Computed values

Within SevenNet-0 (machine-learned potential), Cu3CaSi2 [C2/m, #12] is found to have a Voigt–Reuss–Hill shear modulus of 29.10 GPa, a VRH Young's modulus of 78.32 GPa, a total energy with respect to the P6/mmm structure of -37.06 meV per atom, a Poisson's ratio (Voigt–Reuss–Hill average) of 0.346, a polycrystalline longitudinal sound velocity of 4.936 km s⁻¹ and an aggregate shear-wave velocity VS of 2.397 km s⁻¹.
Within PET-OMat-S (machine-learned potential), Ni4VHf [Pmmn, #59] is found to have a Voigt–Reuss–Hill shear modulus of 59.31 GPa, a VRH Young's modulus of 159.7 GPa, a Poisson's ratio (Voigt–Reuss–Hill average) of 0.346, a polycrystalline longitudinal sound velocity of 5.026 km s⁻¹, an aggregate shear-wave velocity VS of 2.436 km s⁻¹ and a Debye temperature from elastic constants of 347.9 K.
GaNaPH [P6_3mc, #186] was studied in SevenNet-l3i5 (machine-learned potential), where its Voigt–Reuss–Hill shear modulus equals 23.35 GPa, its VRH Young's modulus equals 59.36 GPa, its elastic stiffness coefficient c11 equals 97.83 GPa, its elastic stiffness coefficient c12 equals 36.75 GPa, its elastic stiffness coefficient c13 equals 20.08 GPa and its elastic stiffness coefficient c33 equals 58.17 GPa.
LiH [Fm-3m, #225] was studied in PBEsol, where its Voigt–Reuss–Hill shear modulus equals 44.81 GPa, its VRH Young's modulus equals 95.87 GPa, its elastic stiffness coefficient c11 equals 90.49 GPa, its elastic stiffness coefficient c12 equals 10.46 GPa and its elastic stiffness coefficient c44 equals 48.33 GPa. In the lab, it shows a shear modulus of 36.5 GPa (polycrystal, 298 K, 7Li isotope, Voigt average of single-crystal constants, ultrasound), a Young's modulus of 76 GPa (polycrystal, 298 K, 7Li isotope, ultrasound), a C11 of 63.6 GPa (single crystal, ultrasonic sound velocity), a C12 of 14.8 GPa (NaCl type, single crystal, 298 K, 7Li isotope, ultrasonic) and a C44 of 45.01 GPa (single crystal, 298 K, natural Li isotopes, adiabatic).
Cu3PtNi3 [R3m, #160] was studied in SevenNet-l3i5 (machine-learned potential), where its Voigt–Reuss–Hill shear modulus equals 57.43 GPa, its VRH Young's modulus equals 155.1 GPa, its elastic stiffness coefficient c11 equals 318.4 GPa, its elastic stiffness coefficient c12 equals 170.3 GPa, its elastic stiffness coefficient c13 equals 108.4 GPa and its elastic stiffness coefficient c33 equals 208.7 GPa.
Within PET-MAD-S 1.6 (machine-learned potential), LuAgO2 [P63/mmc] is found to have a Voigt–Reuss–Hill shear modulus of 30.48 GPa, a VRH Young's modulus of 83.80 GPa, an elastic stiffness coefficient c11 of 178.5 GPa, an elastic stiffness coefficient c12 of 59.04 GPa, an elastic stiffness coefficient c13 of 71.82 GPa and an elastic stiffness coefficient c33 of 260.5 GPa.
Within PET-OMat-S (machine-learned potential), AlPtFe2C [P4/mmm, #123] is found to have a Voigt–Reuss–Hill shear modulus of 63.89 GPa, a VRH Young's modulus of 170.7 GPa, an elastic stiffness coefficient c11 of 324.0 GPa, an elastic stiffness coefficient c12 of 124.8 GPa, an elastic stiffness coefficient c13 of 82.40 GPa and an elastic stiffness coefficient c33 of 337.0 GPa.
Within PET-OMat-S (machine-learned potential), Cs2RbFeF6 [I4/m] is found to have a Voigt–Reuss–Hill shear modulus of 12.00 GPa, a VRH Young's modulus of 31.85 GPa, an elastic stiffness coefficient c11 of 46.52 GPa, an elastic stiffness coefficient c12 of 26.14 GPa, an elastic stiffness coefficient c13 of 19.19 GPa and an elastic stiffness coefficient c33 of 54.31 GPa.
Within Stillinger-Weber (force field), ordered Hg0.75Zn0.25Se0.5Te0.5 [R3m, #160] is found to have a Voigt–Reuss–Hill shear modulus of 16.79 GPa, a VRH Young's modulus of 45.17 GPa, an elastic stiffness coefficient c11 of 68.54 GPa, an elastic stiffness coefficient c12 of 36.46 GPa, an elastic stiffness coefficient c13 of 36.74 GPa and an elastic stiffness coefficient c33 of 83.10 GPa.
Within PET-OMAD-S (machine-learned potential), CuPN2 [I-42d] is found to have a Voigt–Reuss–Hill shear modulus of 97.52 GPa, a VRH Young's modulus of 254.7 GPa, an elastic stiffness coefficient c11 of 299.8 GPa, an elastic stiffness coefficient c12 of 165.7 GPa, an elastic stiffness coefficient c13 of 175.2 GPa and an elastic stiffness coefficient c33 of 338.9 GPa.
B5PAs2Sb2 [Imm2] was studied in PET-OMAD-S (machine-learned potential), where its Voigt–Reuss–Hill shear modulus equals 89.36 GPa, its VRH Young's modulus equals 216.0 GPa, its Poisson's ratio (Voigt–Reuss–Hill average) equals 0.209, its theoretical Vickers hardness (Hv, empirical model) equals 13.49 GPa, its polycrystalline longitudinal sound velocity equals 6.712 km s⁻¹ and its aggregate shear-wave velocity VS equals 4.072 km s⁻¹.
Sr4Zn3Ga [Pmm2] was studied in PET-MAD-S 1.6 (machine-learned potential), where its Voigt–Reuss–Hill shear modulus equals 13.02 GPa, its VRH Young's modulus equals 33.83 GPa, its Poisson's ratio (Voigt–Reuss–Hill average) equals 0.299, its polycrystalline longitudinal sound velocity equals 3.320 km s⁻¹, its aggregate shear-wave velocity VS equals 1.779 km s⁻¹ and its Debye temperature from elastic constants equals 188.1 K.
Within MACE-MPA-0 (machine-learned potential), CoAgCu3 [R3m] is found to have a Voigt–Reuss–Hill shear modulus of 44.07 GPa, a VRH Young's modulus of 118.3 GPa, an elastic stiffness coefficient c11 of 214.0 GPa, an elastic stiffness coefficient c12 of 106.5 GPa, an elastic stiffness coefficient c13 of 71.75 GPa and an elastic stiffness coefficient c33 of 204.2 GPa.
Within PBEsol, ScCsS2 [P6_3/mmc, #194] is found to have a Voigt–Reuss–Hill shear modulus of 30.76 GPa, a VRH Young's modulus of 76.80 GPa, an elastic stiffness coefficient c11 of 87.87 GPa, an elastic stiffness coefficient c12 of 30.29 GPa and an elastic stiffness coefficient c13 of 28.18 GPa.
Within PET-OMat-S (machine-learned potential), AgCu3Ge2S4Se2 [P1, #1] is found to have a Voigt–Reuss–Hill shear modulus of 24.39 GPa, a VRH Young's modulus of 64.81 GPa, a Poisson's ratio (Voigt–Reuss–Hill average) of 0.329, a polycrystalline longitudinal sound velocity of 4.439 km s⁻¹, an aggregate shear-wave velocity VS of 2.243 km s⁻¹ and a Debye temperature from elastic constants of 272.1 K.
CoLiRbSe2 [I-4m2, #119] was studied in SevenNet-0 (machine-learned potential) (remark: not the ground state), where its Voigt–Reuss–Hill shear modulus equals 10.65 GPa, its VRH Young's modulus equals 27.36 GPa, its elastic stiffness coefficient c11 equals 43.95 GPa, its elastic stiffness coefficient c12 equals 7.97 GPa, its elastic stiffness coefficient c13 equals 14.03 GPa and its elastic stiffness coefficient c33 equals 30.98 GPa.
Within PET-OMat-S (machine-learned potential), Cu2CoTiSe4 [I-42m] is found to have a Voigt–Reuss–Hill shear modulus of 12.21 GPa, a VRH Young's modulus of 34.56 GPa, an elastic stiffness coefficient c11 of 79.64 GPa, an elastic stiffness coefficient c12 of 65.13 GPa, an elastic stiffness coefficient c13 of 62.19 GPa and an elastic stiffness coefficient c33 of 75.82 GPa.
Within MACE-MPA-0 (machine-learned potential), RhPtCuAl6 [P4mm] is found to have a Voigt–Reuss–Hill shear modulus of 49.74 GPa, a VRH Young's modulus of 130.9 GPa, an elastic stiffness coefficient c11 of 214.8 GPa, an elastic stiffness coefficient c12 of 44.49 GPa, an elastic stiffness coefficient c13 of 78.69 GPa and an elastic stiffness coefficient c33 of 241.3 GPa.
V2Fe [P-3m1] was studied in SevenNet-l3i5 (machine-learned potential), where its Voigt–Reuss–Hill shear modulus equals 55.52 GPa, its VRH Young's modulus equals 147.5 GPa, its elastic stiffness coefficient c11 equals 265.6 GPa, its elastic stiffness coefficient c12 equals 149.7 GPa, its elastic stiffness coefficient c13 equals 79.18 GPa and its elastic stiffness coefficient c33 equals 186.0 GPa.
IrPtCo8 [P3m1, #156] was studied in SevenNet-0 (machine-learned potential), where its Voigt–Reuss–Hill shear modulus equals 69.67 GPa, its VRH Young's modulus equals 189.4 GPa, its elastic stiffness coefficient c11 equals 369.6 GPa, its elastic stiffness coefficient c12 equals 235.0 GPa, its elastic stiffness coefficient c13 equals 128.4 GPa and its elastic stiffness coefficient c33 equals 326.3 GPa.
Within PET-MAD-S 1.6 (machine-learned potential), Cd4PbS5 [I4/mmm, #139] is found to have a Voigt–Reuss–Hill shear modulus of 32.85 GPa, a VRH Young's modulus of 85.21 GPa, an elastic stiffness coefficient c11 of 106.5 GPa, an elastic stiffness coefficient c12 of 51.27 GPa, an elastic stiffness coefficient c13 of 46.99 GPa and an elastic stiffness coefficient c33 of 126.8 GPa.
ordered Sc0.6Ga0.4N [I-4m2, #119] (on the lattice of In3Ga2N5) was studied in SevenNet-l3i5 (machine-learned potential), where its Voigt–Reuss–Hill shear modulus equals 56.09 GPa, its VRH Young's modulus equals 146.8 GPa, its elastic stiffness coefficient c11 equals 223.1 GPa, its elastic stiffness coefficient c12 equals 54.78 GPa, its elastic stiffness coefficient c13 equals 101.9 GPa and its elastic stiffness coefficient c33 equals 190.8 GPa.
GaLuO3 [Imma, #74] was studied in PBEsol, where its Voigt–Reuss–Hill shear modulus equals 53.85 GPa, its VRH Young's modulus equals 147.2 GPa, its Poisson's ratio (Voigt–Reuss–Hill average) equals 0.367, its polycrystalline longitudinal sound velocity equals 5.348 km s⁻¹ and its aggregate shear-wave velocity VS equals 2.453 km s⁻¹.
Co5Ti3 [Cmmm, #65] was studied in MEAM (force field), where its Voigt–Reuss–Hill shear modulus equals 61.59 GPa, its VRH Young's modulus equals 164.8 GPa, its Poisson's ratio (Voigt–Reuss–Hill average) equals 0.338, its polycrystalline longitudinal sound velocity equals 5.808 km s⁻¹, its aggregate shear-wave velocity VS equals 2.875 km s⁻¹ and its Debye temperature from elastic constants equals 417.3 K.